First-principles data

Calculations on BiSbSTe2(010) surface [C2/m] (film thickness 6.3 Å) with DFT-PBE yield a CBM depth below vacuum of 4.52 eV.
With SevenNet-l3i5 (machine-learned potential), we obtain for IrCoSi2 [P2_1] a lowest q = 0 optical phonon frequency ν_opt (minus sign if imaginary) of 62.58 1/cm.
Calculations on HfSeS [Cm] with DFT-HSE06 (remark: doubtful: it includes the strain energy of another functional's geometry) yield an E_mix (ref. HfSe2 and HfS2, both P-3m1) of 0.534 meV/atom.
With DFT-PBEsol, we obtain for ordered Sn0.4Ge0.6S0.4Te0.6 [Cm] an E_f of -0.24 eV per atom.
Calculations on HfGe2Si3N8 [Cm] with DFT (LDA) yield an electron effective mass m* of 0.38 m0.
With DFT-PBEsol, we obtain for B1 indium mononitride an electronic density of states near the Fermi level (within about 0.2 eV) of 0.018 states/eV per atom.
With DFT-PBEsol, we obtain for trigonal tellurium [P3_221] a volume per atom of 32.0 Å^3/atom. Measurements on it find a volume of 33.94 Å³/atom (diffraction).
Calculations on Si2GeN4 [Fd-3m] with revPBE+D3 (remark: doubtful: it includes the strain energy of another functional's geometry) yield an E_mix (ref. Si3N4 and Ge3N4, both Fd-3m) of -41.52 meV/atom.
With DFT-r2SCAN, we obtain for Mg3Tm [Pm-3m] an electronic density of states near the Fermi level (within about 0.2 eV) of 2.595 states/eV per atom, a Fermi velocity averaged over the Fermi surface of 1.862 10⁵ m/s, a spin polarization near EF of -73.40 % and a largest on-site spin moment of 1.528 Bohr magnetons.
With MACE-MPA-0 (machine-learned potential), we obtain for CoNi2Si6 [P-3m1] a volume per atom of 13.3 Å^3/atom.
Calculations on ordered K0.5Na0.5Au2 [P6_3mc] with DFT-PBE yield a mass density of 10.54 g/cc, an average nearest-neighbor distance of 3.002 Å, an a-axis lattice constant of 5.684 Å, a cell parameter along the c axis of 9.570 Å, an average distance between K and its 16 nearest neighbours of 3.404 Å and an average distance between Na and its 16 nearest neighbours of 3.403 Å.
Calculations on an isolated sheet of WSSe [P-3m1] (N = 2 layers) with vdW-DF-cx yield an ionisation energy of 4.62 eV.
Calculations on AlB3N2P2 [P21/m] with revTPSS (remark: doubtful: it includes the strain energy of another functional's geometry) yield an E_f of -0.25 eV per atom.
Calculations on a neutral vacancy on the chlorine sublattice (next to 1 Ge and 1 Hg) in Cs2HgGeCl6 [Amm2] (30-atom supercell) with DFT-r2SCAN yield an electronic density of states near the Fermi level (within about 0.4 eV) of 0.052 states/eV per atom.
With LAK, we obtain for ScAl5N6 [C2/m] (remark: doubtful: it includes the strain energy of another functional's geometry) an E_f of -1.43 eV per atom.
With DFT-r2SCAN, we obtain for CuPt-ordered In0.5Al0.5P(11-20) surface [R3m] (film thickness 10.1 Å) an ionisation energy of 5.69 eV.
With DFT (LDA), we obtain for In3Se2S [Cm] (remark: doubtful: the gap is so narrow that the bands may be inverted) an electron effective mass m* of 0.06 m0.
Calculations on C substituting for N in Ge3N4 [I-43d] (1 in 16) with mBJ yield a calculated widest DOS gap near the Fermi level EF of 2.661 eV and a calculated energy gap between occupied and unoccupied states of 2.661 eV.
Calculations on ZrGeSi [Fdd2] with optB88-vdW (remark: doubtful: it includes the strain energy of another functional's geometry) yield an E_f of -0.47 eV per atom.
With DFT-HSE06, we obtain for ordered ScIn0.5Ga0.5O3 [P-3m1] a calculated widest DOS gap near the Fermi level EF of 3.767 eV and a calculated energy gap between occupied and unoccupied states of 3.767 eV.
With PET-OMAD-S+D3(BJ) (machine-learned potential), we obtain for Rh2S3 (dirhodium trisulfide) [R-3c] an E_f of -0.69 eV per atom. When Rh2S3 (Pbcn) is measured, the formation enthalpy is -260 kJ/mol (298 K, thermochemical tables).
Calculations on a neutral vacancy on the germanium sublattice in GeO2 (germanium(IV) oxide) [Pa-3] (24-atom simulation cell, O-rich chemical potentials) with SevenNet-0 (machine-learned potential) yield a ΔEf of 5.21 eV.
With DFT-PBEsol, we obtain for a sheet of Hf4Se3S5 a calculated electronic band gap of 0.61 eV.
Calculations on Ba2ZrSnO6 [Fm-3m] with DFT-PBE yield an E_f of -2.79 eV per atom.